vaterite-type YBO3 (C2/c): theory against experiment

Bulk modulus: calculated: r2SCAN meta-GGA 176 GPa | experiment: 164 GPa (monoclinic pseudo-vaterite, high-pressure powder XRD)